| Compound | Space group | System | Theory | Result | observed |
|---|---|---|---|---|---|
| Pt₃Fe₂ | No. 139 | - | WC | magnetization M 1.37 μ_B/atom | - |
| Fe₄Cr | No. 12 | +2.4% uniaxial strain along [001] | MACE-MPA-0 (machine-learned potential) | strain energy 5.935 meV per atom; σ (uniaxial, tension positive) 6.615 GPa | - |
| TaSeS | P-6m2 | - | rev-vdW-DF2 | ΔHf -1.04 eV/atom | - |
| ZnGeN₂ | No. 187 | - | rVV10 | volume per atom 14.1 Å³/atom | ZnGeN2 (Pna21): volume = 11.40 Å³/atom (diffraction) |
| AlPd | No. 166 | on the lattice of AuAl | SevenNet-0 (machine-learned potential) | Voigt–Reuss–Hill shear modulus 17.58 GPa; E_Hill 48.77 GPa; elastic constant C11 70.17 GPa; elastic constant C12 54.44 GPa; elastic constant C13 84.66 GPa; elastic constant C33 198.8 GPa | - |
| Al₈WTi₃ | No. 38 | - | r2SCAN | density of states within about 0.4 eV of the Fermi energy 0.474 states/eV per atom | - |
| Nb₂ZnSe₆ | No. 136 | at 2 GPa | MACE-MPA-0 (machine-learned potential) | volume per atom 23.1 Å³/atom | - |
| NbHfN₂ | No. 187 | - | PBEsol | ΔHf -1.61 eV/atom | - |